Calculated properties

r2SCAN predicts that Al3 Ga1 Sb4 [I-42m, #121] has a volume of 29.4 Å³ per atom.
HISS+SOC gives F1 La1 S2 Sr1 [P4/nmm, #129] a theoretical band gap of 1.38 eV.
r2SCAN gives Nb2 Si2 Ta1 [P4/mbm, #127] a volume of 15.8 Å³ per atom.
LDA gives As4 Cd1 Zn1 [P2/m, #10] a density of states within about 0.4 eV of the Fermi level of 0.391 states/eV per atom, an energy of mixing from CdAs2 and ZnAs2 in the P-3m1 structure of 13.20 meV/atom and a highest zone-centre vibration of the computed cell of 206.9 cm⁻¹.
LDA+SOC gives Co2 Ge1 Ni1 Si2 [P4mm, #99] (using the RuCo2GeSi2 cell parameters) a net moment of 0.02 μB per atom.
As measured, SnO2 (P42/mnm) has a = 4.738, c = 3.188 Å (rutile, 299 K, X-ray diffraction) and a density of 6.95 g/cm³ (cassiterite, single crystal). r2SCAN predicts that tetragonal rutile SnO2 has a lattice constant a of 4.766 Å, a lattice constant c of 3.208 Å, a density of 6.869 g/cm³, a mean distance to the nearest neighbour of 2.062 Å, a shortest distance from Sn to its first shell of neighbours of 2.062 Å and a longest distance from Sn to its first shell of neighbours of 2.070 Å.
PBEsol gives Si1 Sn1 [P-6m2, #187] (under biaxial strain of -1% in the (0001) plane) (remark: without LO-TO splitting) a top optical phonon of 441 cm⁻¹.
PBEsol gives N2 Pt1 Y2 [I4/mmm, #139] (remark: doubtful) a Drude plasma energy (mean over directions) of 1.948 eV, a Drude plasma energy (in the basal plane) of 1.922 eV, a Drude plasma energy (along c) of 2.000 eV, a resistivity times mean free path, ρλ (mean over directions) of 52.77 10⁻¹⁶ Ω m² and a resistivity times mean free path, ρλ (along c) of 55.46 10⁻¹⁶ Ω m².
When Cs1 Nb1 O3 (P21/c) is measured, the volume is 18.67 Å³/atom (diffraction). AM05 gives Cs1 Nb1 O3 [P4mm, #99] a volume of 18.0 Å³ per atom.
PBEsol predicts that Ag1 Cu2 Te4 V1 [P-42m, #111] has a bulk modulus of 30 GPa.
PBEsol gives Ag1 Cs1 Te1 [P63/mmc, #194] a theoretical band gap of 0.54 eV.
DD-RSH-CAM gives Cs2 I2 K1 Na1 O1 [Immm, #71] a theoretical band gap of 4.55 eV.